Calculated properties

## pyrochlore Y2V2O7, pressure: 4.5 GPa
GGA-PBEsol results
remark: doubtful
density of states within about 0.4 eV of the Fermi level: 0.475 states/eV per atom

## MgSc2S4 (R-3m, #166), using the MgAl2S4 cell parameters
HSE06+D3 results
computed smallest direct gap: 2.788 eV
experimental value: unstrained MgSc2S4 (Fd-3m): band gap = 3.0 eV (powder, 300 K, optical)

## EuGaSi (P63/mmc, #194), using the EuGaGe cell parameters
GGA-PBEsol results
density of states within about 0.4 eV of the Fermi level: 2.235 states/eV per atom
spin polarisation near the Fermi level: 83.16 %
largest spin moment on one atom: 6.511 μB

## chalcopyrite CdSnAs2 (I-42d, #122), under uniaxial strain of +1% in the [100] direction
GGA-PBEsol results
energy relative to the unstrained cell: 0.344 meV/atom
uniaxial stress, positive in tension: 0.433 GPa

## TlInO2 (Ima2)
r²SCAN results
computed band gap: 1.99 eV

## Ta3Co2 (I4/mmm, #139)
GGA-PBEsol results
bulk modulus: 223 GPa

## NbFeGa5 (P4/mmm, #123)
r²SCAN results
density of states within about 0.2 eV of the Fermi level: 0.458 states/eV per atom

## Na2LiSbS4 (I-4, #82)
GGA-PBEsol results
remark: doubtful
lattice constant c: 7.915 Å

## Mg2CdZnS4 (Cm, #8)
LDA results
computed band gap: 1.88 eV

## Nb2GaSn3 (Fdd2, #43)
HSE results
energy of formation: -0.15 eV per atom

## HfTi2GeO8 (Cmmm, #65)
GGA-PBEsol results
computed band gap: 1.80 eV

## CdMgZn3O5 (P1, #1), under uniaxial strain of -1.2% in the [010] direction
HSE results
computed band gap: 2.42 eV

## C12H16CdN2S8 (C2/m, #12), +1.6% isotropic strain within the (010) plane
r2SCAN+rVV10 results
energy relative to the unstrained cell: 0.574 meV/atom
mean in-plane stress, positive in tension: 0.434 GPa

## Li2PbCrO4 (I-42m)
PBEsol+DMFT results
computed band gap: 1.24 eV

## LiIn5S4Se4 (P-42m, #111), under uniaxial strain of -1% in the [110] direction
HSE results
computed smallest direct gap: 2.109 eV

## Au5Al (P4/mmm), +1.6% biaxial strain in the (001) plane
HSE results
remark: doubtful: it relaxed to a cell whose proportions differ from the given one's by over 8%
volume: 17.2 Å³ per atom

## MnRu2Li (R-3m), at 12 GPa
GGA-PBEsol results
computed band gap: 0.00 eV

## ThCr2Si2-type BaPd2As2 (I4/mmm, #139)
HSE results
density of states within about 0.2 eV of the Fermi level: 0.358 states/eV per atom

## Na2NiSnO4 (P2/m), spins 120° spiral
GGA-PBEsol results
largest spin moment on one atom: 1.518 μB
energy relative to the parallel start: -11.69 meV per Ni atom

## Mg2Y2MnS6 (C2/m, #12)
HSE results
net moment: 0.45 μB per atom

## HfRh2Al5 (Cm, #8)
PET-OMAD-S (machine-learned potential) results
remark: without LO-TO splitting
top optical phonon: 383 cm⁻¹

## HfTaTeSSe2 (C2/m, #12), -1.6% isotropic strain within the (010) plane
r2SCAN+D3(BJ) results
lattice constant a: 12.37 Å
lattice constant b: 7.247 Å
lattice constant c: 8.767 Å
density: 7.855 g/cm³
mean distance to the nearest neighbour: 2.591 Å
shortest distance from Te to its first shell of neighbours: 2.794 Å

## CsHF2 (P63/mmc, #194)
Hartree-Fock results
remark: without LO-TO splitting
top optical phonon: 1414 cm⁻¹

## CF4 (C2/c, #15)
r2SCAN+D3(BJ) results
remark: doubtful
lattice constant a: 8.354 Å
lattice constant b: 4.213 Å
lattice constant c: 8.261 Å
experimental value: a = 8.435, b = 4.32, c = 8.48 Å (diffraction, on the paper's own axes)